Calculations on tetragonal strontium hafnate in P4mm, #99 with GW (G0W0@PBEsol) yield a computed lowest direct band-gap energy E$_{dir}$ of 5.885 eV. Experimentally, SrHfO3 (Pnma) has a band gap of 6.1 eV (film, spectroscopic ellipsometry).
Calculations on orthorhombic AlGaB$_2$N$_4$ in Amm2, #38 (+2% uniaxial strain along [001]) with PW91 yield a computed lowest direct band-gap energy E$_{dir}$ of 3.382 eV.
With MACE-MPA-0 (machine-learned potential), we obtain for orthorhombic Cd$_3$HgS$_2$Se$_2$ in Pmm2, #25 a Hill shear modulus of 13.56 GPa, an isotropic Young's modulus in the Voigt–Reuss–Hill (VRH) scheme of 36.85 GPa, a Poisson's ratio (Voigt–Reuss–Hill average) of 0.359, a polycrystalline longitudinal sound velocity of 3.335 km s⁻¹, a speed of sound (shear waves, polycrystal) of 1.563 km s⁻¹ and a Debye temperature derived from elastic moduli of 171.7 K.
Calculations on Ti2Ni2GeSi3 in Pm (+2% biaxial strain in the (001) plane) with PET-OMat-S (machine-learned potential) yield an energy relative to the unstrained structure of 5.939 meV/atom and a ⟨σ$_∥$⟩ (tension positive) of 3.222 GPa.
With RPBE, we obtain for rhombohedral PtCo$_3$SiS$_2$ in R$\bar{3}$m, #166 a total magnetic moment per atom of 0.3 μB/atom.
Calculations on Sb2SSeTe in #160 ((0001) plane strained biaxially by -2.25%, remaining dimensions unchanged) with PBE0 (remark: doubtful: the step to a band edge, which was taken from another method's bands, may not hold here) yield a computed lowest direct band-gap energy E$_{dir}$ of 0.742 eV.
With r²SCAN+rVV10, we obtain for orthorhombic CdInGaS$_4$ in P222, #16 an average electron effective mass of 0.21 m_e.
Calculations on orthorhombic InGaAlP$_3$ in Imm2, #44 (-1.5% biaxial strain in the (001) plane) with MACE-MPA-0 (machine-learned potential) yield an energy relative to the unstrained structure of 3.566 meV/atom and a ⟨σ$_∥$⟩ (tension positive) of -1.685 GPa.
Calculations on Sr2ZrNbO6 in P4/mmm (at 2 GPa) with DFT-LDA yield a cell volume per atom of 13 Å3/atom.
With optB88-vdW, we obtain for Mo2ReS8W in #25 (remark: doubtful: the average over energy may be far from the value at the Fermi level itself, and can even change the other way) a density of states within about 0.4 eV of the Fermi energy of 0.237 states/eV per atom.
With PET-OMAD-S (machine-learned potential), we obtain for tetragonal Ti$_4$CN$_3$ in P4/mmm, #123 (-1% uniaxial strain along [001]) an energy relative to the unstrained structure of 1.579 meV/atom and a uniaxial tensile stress (negative in compression) of -5.549 GPa.
With rev-vdW-DF2, we obtain for monoclinic Ge$_2$SSe in P2$_1$/m, #11 (+3% shear strain between [100] and [010]) an average nearest-neighbor distance of 2.490 angstrom, a shortest bond length from Se to its first coordination sphere of 2.569 angstrom and a first-shell Se bond distance (max.) of 2.597 angstrom.
With DFT-LDA, we obtain for cubic V$_6$FeNi in Pm$\bar{3}$, #200 a cell volume per atom of 12 Å3/atom.
With DFT (PBEsol), we obtain for hexagonal Li$_8$GeO$_6$ in P6$_3$cm, #185 a cell volume per atom of 9 Å3/atom. In the lab, it shows a volume of 9.37 Å³/atom (diffraction).
Calculations on CuAl3 in R-3m (+0.5% biaxial strain in the (11-20) plane) with PET-OMat-S (machine-learned potential) yield a cell volume per atom of 15 Å3/atom.
Calculations on cubic MnFeTi$_4$O$_8$ in F$\bar{4}$3m, #216 (+1% biaxial strain in the (001) plane) with DFT (PBEsol) yield a cell volume per atom of 11 Å3/atom.